Computed values

Task: estimate the PET-MAD-S 1.6 (machine-learned potential) result for ScBa2NbO6 (P4/mmm) (+1.5% biaxial strain in the (001) plane).
Answer: volume 14.3 Å³/atom

Task: estimate the DFT (PBEsol) result for LuTaO4 (Cmmm) (remark: doubtful).
Answer: volume 12.6 Å³/atom
Measurements on LuTaO4 (P2/c) find a volume of 11.92 Å³/atom (diffraction).

Q: What does vdW-DF-C09 give for CaCdZnS3 (P3m1)?
A: The volume is 24.8 Å³/atom.

Q: What does PET-MAD-S 1.6 (machine-learned potential) give for CrTeO6 (P4mm)?
A: The volume is 12.9 Å³/atom.

Task: estimate the SevenNet-l3i5 (machine-learned potential) result for Hf3TiN4 (Pm-3m) (+0.5% uniaxial strain along [111]).
Answer: volume 11.3 Å³/atom

Task: estimate the PW91 result for LiMgPt4 (P-6).
Answer: volume 15.3 Å³/atom

Q: What does PET-OMat-S (machine-learned potential) give for NaSb (P21/c) (-3% uniaxial strain along [100])?
A: The volume is 30.4 Å³/atom.
Experimentally, unstrained NaSb (P21/c) has a volume of 29.80 Å³/atom (diffraction).

Task: estimate the CHGNet 0.3.0 (machine-learned potential) result for vacancy-ordered double perovskite Cs2TeCl6 (Fm-3m).
Answer: volume 35.5 Å³/atom
In experiments on it, the volume is 31.65 Å³/atom (diffraction).

Task: estimate the GFN1-xTB (tight binding) result for TaMo3S8 (P-6m2) (+3% biaxial strain in the (0001) plane) (remark: doubtful: it relaxed to a cell whose proportions differ from the given one's by over 8%).
Answer: volume 18.6 Å³/atom

Q: What does DFT (PBEsol) give for Ba2HfTe4 (I4/mmm) (+0.8% biaxial strain in the (001) plane)?
A: The volume is 37.5 Å³/atom.

Q: What does DFT (PBE) give for MgIn2As2 (R-3m)?
A: The volume is 25.8 Å³/atom.

Q: What does DFT (PBEsol) give for B6N5P (Cm) (-2% biaxial strain in the (010) plane)?
A: The volume is 6.5 Å³/atom.

Q: What does DFT (PBE) give for Hf3ZrN2 (Amm2)?
A: The volume is 15.7 Å³/atom.

Q: What does DFT (PBE) give for PtNiGeSi (Pm)?
A: The volume is 14.7 Å³/atom.

Task: estimate the DFT (PBE) result for Ge2Sn (P3m1) (-2.25% biaxial strain in the (0001) plane).
Answer: volume 26.9 Å³/atom

Task: estimate the RPBE+D3 result for GaAlSb2 (R3m).
Answer: volume 29.7 Å³/atom